* Y2MnNiGe4 (space group Amm2): r2SCAN V/N 18.6 Å³/atom
* C14H8N4S6 (space group P-1): r2SCAN+rVV10 V/N 13.0 Å³/atom
* FeTa6W5 (space group Immm, no. 71): r2SCAN V/N 16.4 Å³/atom
* Au4Zn3 (space group R-3m, no. 166): r2SCAN V/N 16.8 Å³/atom
* IrMg2Pt9 (space group P4/mmm, no. 123): r2SCAN V/N 15.1 Å³/atom
* CoC8O4F4·4H2O (space group P-1, no. 2): r2SCAN+U+rVV10 V/N 9.2 Å³/atom [observed: volume 9.97 Å³/atom (293 K, diffraction)]
* BiCaIrO6 (space group P-31c, no. 163): r2SCAN V/N 13.3 Å³/atom
* Cl9Cr2Rb3Sr (space group P-3m1, no. 164): r2SCAN+U+rVV10 V/N 27.4 Å³/atom
* B2O6RuSr (space group R-3, no. 148): r2SCAN V/N 11.5 Å³/atom
* AlCa3P3 (space group Pnma, no. 62): r2SCAN V/N 22.8 Å³/atom
* Sm(NO3)3·6H2O (space group P-1): r2SCAN+rVV10 V/N 9.4 Å³/atom
* Au8Ni4Sr (space group I4/mmm, no. 139): r2SCAN V/N 16.7 Å³/atom
* Na4PmTe8Tm3 (space group R-3m, no. 166): r2SCAN+rVV10 V/N 30.8 Å³/atom
* Br2CdI2Pb (space group C2/m, no. 12): r2SCAN+rVV10 V/N 35.7 Å³/atom
* FHoSe (space group Pnma, no. 62): r2SCAN V/N 20.9 Å³/atom
* Rb4YNp3O12 (space group I4/mmm): r2SCAN+U V/N 16.0 Å³/atom
* BaInMg2Si (space group I4mm, no. 107): r2SCAN V/N 26.8 Å³/atom
* Au8CaZn2 (space group C2/m, no. 12): r2SCAN V/N 17.7 Å³/atom
* CsCoScSe3 (space group Cmcm): r2SCAN+rVV10 V/N 27.0 Å³/atom
* BaLaAuTe3 (space group Pnma): r2SCAN+rVV10 V/N 33.6 Å³/atom
* AlLa4Ni (space group P2_1/m, no. 11): r2SCAN V/N 29.0 Å³/atom
* BrCa2Sb (space group C2/c, no. 15): r2SCAN+rVV10 V/N 31.0 Å³/atom
* ScCu4P2 (space group P42/mnm): r2SCAN V/N 13.2 Å³/atom
* AgTe6Tl3U2 (space group C2/m, no. 12): r2SCAN+rVV10 V/N 33.6 Å³/atom